First-principles data

Task: estimate the DFT-r2SCAN result for Pr2Ga [P63/mmc].
Answer: cell volume per atom 28.6 Å^3/atom
In experiments on Pr2Ga (Pnma), the volume is 28.10 Å³/atom (diffraction).

Q: What does DFT-r2SCAN give for Cr2MnN [C2221]?
A: The bulk modulus K is 83 GPa.

Task: estimate the DFT-r2SCAN result for CuBeGeO₄ [Pccm, orthorhombic].
Answer: cell volume per atom 10.6 Å^3/atom

Q: What does DFT-r2SCAN give for PaRh₂In [I4/mmm, tetragonal]?
A: The cell volume per atom is 18.8 Å^3/atom.

Q: What does r2SCAN+rVV10 give for BaCaBe₄N₄ [P4/nbm, tetragonal]?
A: The cell volume per atom is 11.8 Å^3/atom.

Q: What does DFT-HSE06 give for Sr₃ScAlP₄ [C2, monoclinic]?
A: The calculated E_gap is 2.25 eV.

Q: What does DFT-r2SCAN give for Ba2Ca(BO3)2 [R-3m]?
A: The total magnetic moment per atom is 0.00 μ_B/atom.

Q: What does r2SCAN+rVV10 give for RbHfO2F [Pmma]?
A: The mass density is 7.18 g/cm³, the decomposition energy (negative if stable) is 56 meV atom⁻¹ and the cohesive energy per atom is 6.26 eV per atom.

Task: estimate the DFT-r2SCAN result for Ti₂Cu₃ [I4/mmm, tetragonal].
Answer: E_f -0.10 eV per atom
Experiment gives Ti2Cu3 (I4/mmm) a formation enthalpy of -46.8 kJ/mol (calorimetry).

Task: estimate the r2SCAN+rVV10 result for 2H-WSe2 [P63/mmc].
Answer: E_f -0.61 eV per atom
Experiment gives it a formation enthalpy of -190.2 kJ/mol, or -0.6571 eV/atom (298.15 K, third-law evaluation of vapour pressures at 1173-1423 K, uncertainty 10 kJ/mol, Knudsen effusion).

Q: What does DFT-r2SCAN give for AuPSe [R3̄, rhombohedral]?
A: The total magnetic moment per atom is 0.00 μ_B/atom.

Task: estimate the DFT-r2SCAN result for CsRb₂YF₆ [P3̄1c, trigonal].
Answer: E_f -3.53 eV per atom

Task: estimate the DFT-r2SCAN result for K₂NiPdF₆ [Fm3̄m, cubic].
Answer: mass density 4.21 g/cm³, decomposition energy (negative if stable) 6 meV atom⁻¹ and cohesive energy per atom 3.95 eV per atom

Q: What does r2SCAN+rVV10 give for Cs₂RbInO₃ [C2/m, monoclinic]?
A: The total magnetic moment per atom is 0.00 μ_B/atom.

Task: estimate the r2SCAN+rVV10 result for LiNbO₃ [P2₁/m, monoclinic].
Answer: total magnetic moment per atom 0.00 μ_B/atom

Q: What does DFT-r2SCAN give for LiMn₂AsO₆ [R3, rhombohedral] (element: Li)?
A: The calculated E_g (Li fully extracted) is 1.06 eV.

Task: estimate the DD-r2SCANH with spin-orbit coupling result for IrSeBr [Pnma].
Answer: calculated E_gap 0.99 eV

Task: estimate the DFT-PBE result for Fe₂ScS₄ [C2/m, monoclinic].
Answer: mass density 3.12 g/cm³, decomposition energy (negative if stable) 144 meV atom⁻¹, cohesive energy per atom 4.62 eV per atom and total density of states (TDOS) at E_F 0.55 per eV per atom

Q: What does r2SCAN linear response, Monte Carlo give for RbFeO₂ [I4̄2d, tetragonal]?
A: The Néel temperature from linear-response theory is 1025 K.

Q: What does r2SCAN+rVV10 give for Li₂HfS₃ [C2/m, monoclinic]?
A: The total magnetic moment per atom is 0.00 μ_B/atom.

Q: What does r2SCAN+rVV10 give for TaTl8S [P-3m1]?
A: The E_f is -0.16 eV per atom.

Task: estimate the DFT-r2SCAN result for tetragonal CsAuBr₃ perovskite [I4/mmm, tetragonal].
Answer: cell volume per atom 34.9 Å^3/atom

Q: What does DFT-PBE give for Ca₂BN₂Br [R3̄m, rhombohedral]?
A: The mass density is 2.91 g/cm³, the decomposition energy (negative if stable) is -44 meV atom⁻¹ and the cohesive energy per atom is 5.10 eV per atom.

Q: What does HSEsol give for RbAgHgTe₂ [Cccm, orthorhombic]?
A: The total magnetic moment per atom is 0.00 μ_B/atom.

Task: estimate the r2SCAN+rVV10 result for CsGaSe₃ [P2₁/c, monoclinic].
Answer: mass density 4.60 g/cm³, decomposition energy (negative if stable) 5 meV atom⁻¹ and cohesive energy per atom 3.32 eV per atom

Q: What does r2SCAN+U give for Rb₃U₄O₁₃ [Cmcm, orthorhombic]?
A: The total magnetic moment per atom is 0.05 μ_B/atom.

Task: estimate the r2SCAN+rVV10 result for Li₂BaCaH₆ [P4/mmm, tetragonal].
Answer: E_f -0.60 eV per atom

Q: What does DFT-HSE06 give for KIO [Cmcm]?
A: The calculated minimum direct band gap is 2.87 eV.

Q: What does DFT-r2SCAN give for TiCoH₄ [P4/mmm, tetragonal]?
A: The mass density is 5.01 g/cm³, the decomposition energy (negative if stable) is 105 meV atom⁻¹, the cohesive energy per atom is 3.29 eV per atom and the total density of states (TDOS) at E_F is 0.23 per eV per atom.

Task: estimate the DFT-HSE06 result for RbAuO₂ [Cmcm, orthorhombic].
Answer: calculated E_gap 3.30 eV

Task: estimate the LDA against the same mixture result for ordered AuBr₀.₂₅Cl₀.₇₅ [Pmm2, orthorhombic] (compare: mixture).
Answer: E(compound) − E(competing-phase mixture) in DFT-LDA 10 meV atom⁻¹

Q: What does HSE06 (with PBE's spin-orbit coupling added) give for LiAuCl₂ [R3̄m, rhombohedral] (gap: HSE06, wavelength: 589, thickness: 500)?
A: The calculated lowest direct gap minus fundamental gap (SOC included) is 0.58 eV.